Computed values

Co2NiRb2S4 (space group Fmmm), neutral vacant Ni site, 36-atom simulation cell / LDA / total spin magnetic moment of the cell: 10 Bohr magnetons / largest atomic spin magnetic moment: 1.073 Bohr magnetons
AlH5K2 (space group P4/mmm), substitutional Si impurity at the Al site, on 1 of 4 sublattice sites / r²SCAN (remark: doubtful) / total spin magnetic moment of the cell: 0.407 Bohr magnetons / largest atomic spin magnetic moment: 0.011 Bohr magnetons
CaMgTi2O6 (space group R3), Cu substituting for Mg, 1 in 4 / GGA-PBEsol / total spin magnetic moment of the cell: 1 Bohr magnetons / largest atomic spin magnetic moment: 0.602 Bohr magnetons
H2O5SeV (space group P-1), substitutional S impurity at the O site (next to 1 Se and 2 V), on 1 of 20 sublattice sites / r2SCAN+D3(BJ) / total spin magnetic moment of the cell: 4 Bohr magnetons / largest atomic spin magnetic moment: 0.782 Bohr magnetons
CoMoSi (space group F-43m), substitutional Al impurity at the Co site, on 1 of 8 sublattice sites / GGA-PBEsol (remark: doubtful) / total spin magnetic moment of the cell: 0.000 Bohr magnetons
C2K2MgO6 (space group R-3m), substitutional B impurity at the C site, on 1 of 8 sublattice sites / r²SCAN / total spin magnetic moment of the cell: 1 Bohr magnetons / largest atomic spin magnetic moment: 0.209 Bohr magnetons
CsCuS (space group Cmcm), neutral Cu vacancy, 36-atom cell / r²SCAN (remark: doubtful) / total spin magnetic moment of the cell: 1 Bohr magnetons
β-B4NiO7, substitutional Ge impurity at the B site (site 2 of 2), dopant: Ge, 6.25% / r2SCAN+rVV10 / total spin magnetic moment of the cell: 7 Bohr magnetons / largest atomic spin magnetic moment: 1.579 Bohr magnetons
As2Ge2Te5 (space group P-3m1), substitutional Re impurity at the Ge site, dopant: Re, 25% / LDA (remark: doubtful: the moment doesn't fit the electron count, so bands are partly filled on this k-mesh) / total spin magnetic moment of the cell: 1.11 Bohr magnetons / largest atomic spin magnetic moment: 0.774 Bohr magnetons
O5Ta2 (space group Pmmn), substitutional Sn impurity at the Ta site, dopant: Sn, 12.5% / DD-RSH-CAM (remark: doubtful) / total spin magnetic moment of the cell: 1 Bohr magnetons
V2WMoTe8 (space group P3m1), neutral Te vacancy (site 7 of 8), 48-atom cell / r2SCAN+rVV10 (remark: doubtful: the moment doesn't fit the electron count, so bands are partly filled on this k-mesh) / total spin magnetic moment of the cell: 5.778 Bohr magnetons / largest atomic spin magnetic moment: 1.744 Bohr magnetons
ε-In2S3, substitutional Sb impurity at the S site, on 1 of 24 sublattice sites / r2SCAN+D4 / total spin magnetic moment of the cell: 1 Bohr magnetons / largest atomic spin magnetic moment: 0.317 Bohr magnetons
Zn2CrAl3O8 (space group R-3m), neutral O interstitial, 28-atom cell / GGA-PBEsol / total spin magnetic moment of the cell: 6 Bohr magnetons / largest atomic spin magnetic moment: 2.452 Bohr magnetons
stannite Cu2CdSiTe4 (space group I-42m), V substituting for Cd, 1 in 4 / DD-r2SCANH / total spin magnetic moment of the cell: 3 Bohr magnetons / largest atomic spin magnetic moment: 2.779 Bohr magnetons
Al2FeLiO6 (space group C2/m), substitutional Mn impurity at the Fe site, on 1 of 5 sublattice sites / r2SCAN+rVV10 (remark: not the ground state) / total spin magnetic moment of the cell: 14 Bohr magnetons / largest atomic spin magnetic moment: 2.562 Bohr magnetons
Mg5O6Zn (space group R32), substitutional N impurity at the O site (site 1 of 3), on 1 of 24 sublattice sites / GGA-PBEsol / total spin magnetic moment of the cell: 1 Bohr magnetons / largest atomic spin magnetic moment: 0.585 Bohr magnetons
AlGdO3 perovskite (space group Pnma), substitutional Si impurity at the Al site, on 1 of 8 sublattice sites / r²SCAN / total spin magnetic moment of the cell: 55 Bohr magnetons / largest atomic spin magnetic moment: 6.646 Bohr magnetons
NbO5V (space group Pnma), substitutional Mn impurity at the vanadium site, on 1 of 4 sublattice sites / BEEF-vdW / total spin magnetic moment of the cell: 2 Bohr magnetons / largest atomic spin magnetic moment: 1.438 Bohr magnetons
Al2Ga3In3P8 (space group Pm), substitutional Si impurity at the Ga site (site 1 of 3), on 1 of 6 sublattice sites / r2SCAN+D3(BJ)-ATM (remark: doubtful) / total spin magnetic moment of the cell: 0.444 Bohr magnetons / largest atomic spin magnetic moment: 0.055 Bohr magnetons
SnC2O4 (space group C2/c), P substituting for C, 1 in 12 / rVV10 / total spin magnetic moment of the cell: 1 Bohr magnetons / largest atomic spin magnetic moment: 0.113 Bohr magnetons
ferroelectric LiNbO3, substitutional Sb impurity at the Li site, on 1 of 8 sublattice sites / BEEF-vdW (remark: doubtful: the moment doesn't fit the electron count, so bands are partly filled on this k-mesh) / total spin magnetic moment of the cell: 0.740 Bohr magnetons / largest atomic spin magnetic moment: 0.172 Bohr magnetons
I4InNaRb2 (space group P2/m), substitutional Te impurity at the I site (next to 2 In, 1 Na and 3 Rb), on 1 of 16 sublattice sites / vdW-DF-cx / total spin magnetic moment of the cell: 1 Bohr magnetons / largest atomic spin magnetic moment: 0.181 Bohr magnetons
Ba2O6TiZr (space group Fm-3m), substitutional Ga impurity at the Ti site, on 1 of 4 sublattice sites / BEEF-vdW (remark: doubtful) / total spin magnetic moment of the cell: 0.002 Bohr magnetons / largest atomic spin magnetic moment: 0.000 Bohr magnetons
BrClGe (space group Pmn21), substitutional Au impurity at the Ge site, on 1 of 8 sublattice sites / r2SCAN+rVV10 (remark: doubtful) / total spin magnetic moment of the cell: 0.001 Bohr magnetons / largest atomic spin magnetic moment: 0.000 Bohr magnetons
C4CdHgN4Se4 (space group P1), substitutional Bi impurity at the Se site, on 1 of 8 sublattice sites / LDA / total spin magnetic moment of the cell: 1 Bohr magnetons / largest atomic spin magnetic moment: 0.876 Bohr magnetons
Al2BiO6Ti (space group R3), neutral Li in an interstitial position, 40-atom simulation cell / HSE / total spin magnetic moment of the cell: 5 Bohr magnetons / largest atomic spin magnetic moment: 1.088 Bohr magnetons
fluorite CaF2, substitutional Nb impurity at the Ca site, dopant: Nb, 12.5% / WC (remark: doubtful: a missing or small moment may come from starting with too little spin, or none) / total spin magnetic moment of the cell: 1 Bohr magnetons / largest atomic spin magnetic moment: 0.681 Bohr magnetons
Cs2Mn3Te4 (space group Ibam), neutral Cs vacancy, 36-atom cell / optPBE-vdW (remark: not the ground state) / total spin magnetic moment of the cell: 59 Bohr magnetons / largest atomic spin magnetic moment: 4.248 Bohr magnetons
Cs4HBr3 (space group Cmmm), Te substituting for Br (site 1 of 2), 8.33% Te / LDA / total spin magnetic moment of the cell: 1 Bohr magnetons / largest atomic spin magnetic moment: 0.723 Bohr magnetons
BaMnO4Sr (space group I4mm), substitutional Pb impurity at the Sr site, on 1 of 4 sublattice sites / TASK / total spin magnetic moment of the cell: 0.000 Bohr magnetons / largest atomic spin magnetic moment: 3.045 Bohr magnetons
FeSi2 (space group Cmce), Nb substituting for Fe (site 2 of 2), 1 in 16 / r²SCAN / total spin magnetic moment of the cell: 1 Bohr magnetons / largest atomic spin magnetic moment: 0.631 Bohr magnetons
hcp Ni (space group P63/mmc) / EV93 / total spin magnetic moment of the cell: 23.61 Bohr magnetons / largest atomic spin magnetic moment: 0.671 Bohr magnetons; vs experiment: Ni (Fm-3m): ordered moment = 0.6 μB (for Ni, reduced to saturation at 0 K)